{"compound": "SiTe", "space_group": "Cmc21", "method": "HSE06 hybrid DFT", "calculated VBM–CBM gap [eV]": 0.98, "experimental value": "SiTe (amorphous): optical gap 1.24 eV (mobility edge to mobility edge transition, pump-probe reflectivity)"}
{"compound": "Mg2InSbO6", "space_group": "R3", "method": "r2SCAN meta-GGA", "calculated VBM–CBM gap [eV]": 3.08}
{"compound": "Ba3CdO4", "space_group": "R-3c", "method": "r2SCAN meta-GGA", "calculated VBM–CBM gap [eV]": 1.87}
{"compound": "La2SnSe", "space_group": "R-3m", "method": "HSE06 hybrid DFT", "calculated VBM–CBM gap [eV]": 0.00}
{"compound": "LaOS", "space_group": "Cmce", "method": "an optimally tuned hybrid with spin-orbit coupling", "calculated VBM–CBM gap [eV]": 3.07, "experimental value": "optical gap 2.56 eV (the onset of absorption within the sulphur pairs, at an unstated temperature, by diffuse reflectance, on a powder)"}
{"compound": "MgTeO4", "space_group": "Pbcn", "method": "G0W0 with spin-orbit coupling", "calculated VBM–CBM gap [eV]": 4.95}
{"compound": "Sr2(CN2)F2", "space_group": "P-3m1", "method": "HSE06 hybrid DFT", "calculated VBM–CBM gap [eV]": 4.97}
{"compound": "ordered HgSe0.8S0.2", "space_group": "R3m", "method": "r²SCAN+rVV10", "calculated VBM–CBM gap [eV]": 0.00}
{"compound": "ZrOTe", "space_group": "P4/nmm", "method": "HSE06 hybrid DFT", "calculated VBM–CBM gap [eV]": 1.36}
{"compound": "Mg3Se4O10Cl2", "space_group": "C2/m", "method": "r²SCAN+U", "calculated VBM–CBM gap [eV]": 4.17}
{"compound": "AgCuHgSnTe4", "space_group": "I-4", "method": "HSE06 hybrid DFT", "remark": "without spin-orbit coupling", "calculated VBM–CBM gap [eV]": 0.29}
{"compound": "SrBe3O4", "space_group": "P-62c", "method": "HSE06 hybrid DFT", "calculated VBM–CBM gap [eV]": 5.73}
{"compound": "garnet-type La3Sc2Ga3O12", "method": "TASK", "calculated VBM–CBM gap [eV]": 5.04}
{"compound": "Mg2NbN3", "space_group": "C2/c", "method": "r2SCAN meta-GGA", "calculated VBM–CBM gap [eV]": 1.36}
{"compound": "GeSe2", "space_group": "Pa-3", "method": "HSE06 hybrid DFT", "calculated VBM–CBM gap [eV]": 0.00, "experimental value": "GeSe2 (amorphous): optical gap 2.2 eV (optical absorption)"}
{"compound": "Ba2SeO5", "space_group": "Pnma", "method": "HSE06+D3", "calculated VBM–CBM gap [eV]": 4.84}
{"compound": "CsKTiO3", "space_group": "C2/c", "method": "HSE06 hybrid DFT", "calculated VBM–CBM gap [eV]": 5.47}
{"compound": "ZnIn4P4S", "space_group": "R3m", "method": "r2SCAN meta-GGA", "calculated VBM–CBM gap [eV]": 0.98}
{"compound": "NaSCN", "space_group": "Pnma", "method": "HSE06 hybrid DFT", "calculated VBM–CBM gap [eV]": 5.34}
{"compound": "Ge5Te6", "space_group": "C2/c", "method": "HSE06 hybrid DFT", "calculated VBM–CBM gap [eV]": 0.50}
{"compound": "Mn2Fe3Ge", "space_group": "I41/amd", "method": "r2SCAN meta-GGA", "calculated VBM–CBM gap [eV]": 0.00}
{"compound": "ZrGe2O6", "space_group": "P-31m", "method": "HSE06 hybrid DFT", "calculated VBM–CBM gap [eV]": 5.32}
{"compound": "Cs2Te3", "space_group": "Cmc21", "method": "DD-RSH-CAM with spin-orbit coupling", "calculated VBM–CBM gap [eV]": 1.53}
{"compound": "Cu2HgGeSe3S", "space_group": "Cm", "method": "HSE06 hybrid DFT", "calculated VBM–CBM gap [eV]": 0.68}
{"compound": "Hg2CdTe3", "space_group": "Cc", "method": "HSE06 hybrid DFT", "calculated VBM–CBM gap [eV]": 0.41}
{"compound": "BaGa2SiS6", "space_group": "P1", "method": "r²SCANh", "calculated VBM–CBM gap [eV]": 3.85, "experimental value": "BaGa2SiS6 (alloy, R3): band gap 3.75 eV"}
{"compound": "Fe4AlGe", "space_group": "C2/m", "method": "r2SCAN meta-GGA", "calculated VBM–CBM gap [eV]": 0.00}
{"compound": "SiS2", "space_group": "P21/c", "method": "HSE06+D3", "calculated VBM–CBM gap [eV]": 4.20}
{"compound": "MnCuGa", "space_group": "P63/mmc", "method": "r2SCAN meta-GGA", "calculated VBM–CBM gap [eV]": 0.00}
{"compound": "ScSbTe", "space_group": "Pnma", "method": "HSE06 hybrid DFT", "calculated VBM–CBM gap [eV]": 0.27}
{"compound": "TaNb2WS8", "space_group": "Imm2", "method": "rev-vdW-DF2", "calculated VBM–CBM gap [eV]": 0.00}
{"compound": "Sr9Sn3O2", "space_group": "P-3m1", "method": "HSE06 hybrid DFT", "calculated VBM–CBM gap [eV]": 0.34}